First-principles data

Ag2HPS4 (space group P1), point defect Si_P, 1 out of 4; hybrid DFT (HSE06); theoretical widest band gap in the vicinity of the Fermi level: 2.844 eV; theoretical energy gap between occupied and unoccupied states: 0.000 eV
Tl2PbZrS4 (space group C2/c), neutral point defect Li_i, simulation box of 32 atoms; DFT (r2SCAN); theoretical widest band gap in the vicinity of the Fermi level: 1.188 eV; theoretical energy gap between occupied and unoccupied states: 0.000 eV
Sr2AsI (space group R-3m), Ba substituting for Sr, 1 in 14; r2SCANh; theoretical widest band gap in the vicinity of the Fermi level: 2.292 eV; theoretical energy gap between occupied and unoccupied states: 2.292 eV
Al7P3As4 (space group P1), point defect Ge_As (site 4 of 4), 1 out of 8; GAM; theoretical widest band gap in the vicinity of the Fermi level: 1.192 eV; theoretical energy gap between occupied and unoccupied states: 0.000 eV
Cu2GaAlSe4 (space group I-42m), Cd substituting for Al, 1 in 5; hybrid DFT (HSE06); theoretical widest band gap in the vicinity of the Fermi level: 1.346 eV; theoretical energy gap between occupied and unoccupied states: 0.000 eV; vs observed: undoped CuAl0.5Ga0.5Se2 (alloy): band gap = 2.21 eV (single crystal, 10 K, from A exciton series, wavelength-modulated reflectivity)
Ba3InS4Cl (space group I4/mcm); optB88-vdW; theoretical widest band gap in the vicinity of the Fermi level: 2.843 eV; theoretical energy gap between occupied and unoccupied states: 2.843 eV
ZnInNO (space group Pca2_1), neutral point defect V_In, simulation box of 32 atoms; DD-RSH-CAM; theoretical widest band gap in the vicinity of the Fermi level: 1.988 eV; theoretical energy gap between occupied and unoccupied states: 1.988 eV; total spin magnetic moment of the cell: 3 Bohr magnetons; maximum spin magnetic moment on a single atom: 0.750 Bohr magnetons
ordered Mg0.5Zn0.5O (space group Pmc2_1), neutral point defect Zn_i, simulation box of 32 atoms; hybrid DFT (HSE06); theoretical widest band gap in the vicinity of the Fermi level: 2.076 eV; theoretical energy gap between occupied and unoccupied states: 1.188 eV; vs observed: Mg0.5Zn0.5O (alloy, P63mc): band gap = 4.5 eV (film)